DFT results

(010)-oriented CoAl2TeO8 surface (space group Cmmm, No. 65), 9.5 Å thin film
functional: HSE12s
ionization potential: 9.0 eV

(11-20)-oriented GaAl3AsSb3 surface (space group P3m1, No. 156), 6.4 Å thin film
functional: DFT-HSE06
ionization potential: 5.5 eV

SrHN (space group I4mm), (100) surface, 9.4 Å film
functional: DFT-r2SCAN
ionization potential: 2.0 eV

(010)-oriented Ag2SiTe3 surface (space group Cmc21, No. 36), 3.8 Å thin film
functional: DFT-HSE06
ionization potential: 5.7 eV

Ba2Cu2O3, (100)-oriented slab, thickness: approx. 13 Å, indexing: ordered cell, substitution: Ca for outermost Ba
functional: SG4
ionization potential: 3.9 eV

(110)-oriented RbPS3 surface (space group Immm, No. 71), 10.7 Å thin film
functional: r2SCAN+D3(BJ)
ionization potential: 5.4 eV

Bi2Sb4S4Te5 (space group Cm, No. 8), atomically thin sheet, 2 ML
functional: r2SCAN+rVV10
ionization potential: 5.1 eV

(100)-oriented KH2N surface (space group P21212, No. 18), 9.2 Å thin film
functional: HSE12s
ionization potential: 4.2 eV

SrAuP (space group P213), (001) surface, 13.1 Å film
functional: DFT-PBEsol
ionization potential: 3.7 eV

(100)-oriented HfTi2SiO8 surface (space group Imm2, No. 44), 9.6 Å thin film
functional: LAK
ionization potential: 7.7 eV

(110)-oriented Tl4ZrTe4 surface (space group C2/m, No. 12), 8.1 Å thin film
functional: r2SCAN+rVV10
ionization potential: 4.7 eV

(001)-oriented Ba2HfO4 surface (space group I4/mmm, No. 139), 20.0 Å thin film
functional: rVV10
ionization potential: 4.0 eV

(010)-oriented MgZn4Se4Te surface (space group Imm2, No. 44), 4.1 Å thin film
functional: DFT (LDA)
ionization potential: 5.8 eV

(11-20)-oriented Ga3B2P3Sb2 surface (space group R3m, No. 160), 3.8 Å thin film
functional: DFT-PBEsol
ionization potential: 5.2 eV

(010)-oriented In3GaNAs3 surface (space group Cm, No. 8), 10.1 Å thin film
functional: DFT-PBEsol
ionization potential: 5.0 eV

ZrS2 (space group Fd-3m), (001) surface, 10.3 Å film
functional: r2SCAN+SOC
ionization potential: 6.1 eV
lab value: ZrS2 (P-3m1): ionisation energy = 6.9 eV (single crystal, (001) face, photoemission threshold)

W3Mo2S7Se3 (space group Cm, No. 8), atomically thin sheet, 2 ML
functional: HSE06+D3(BJ)
remark: doubtful
ionization potential: 5.1 eV

(010)-oriented ordered AlP0.8Sb0.2 surface (space group Cm, No. 8), 7.9 Å thin film
functional: EV93
ionization potential: 5.3 eV

InAl2AsSb2 (space group Imm2), (010) surface, 19.4 Å film
functional: DFT-r2SCAN
ionization potential: 5.1 eV

(101)-oriented Cs2RuO2Cl4 surface (space group I4/mmm, No. 139), 11.6 Å thin film
functional: HISS+SOC
ionization potential: 8.0 eV

(100)-oriented ordered Mg0.4Cd0.6Te surface (space group Imm2, No. 44), 9.2 Å thin film
functional: HISS
ionization potential: 6.3 eV

(010)-oriented Ba2CaS3 surface (space group Immm, No. 71), 12.3 Å thin film
functional: DFT (LDA)
ionization potential: 4.0 eV

(010)-oriented K2PtSb2 surface (space group Cmcm, No. 63), 14.5 Å thin film
functional: r2SCAN+D3(BJ)-ATM
ionization potential: 2.4 eV

Ba2AlSiP (space group P21/m), (010) surface, 17.3 Å film
functional: DFT-PBEsol
ionization potential: 3.0 eV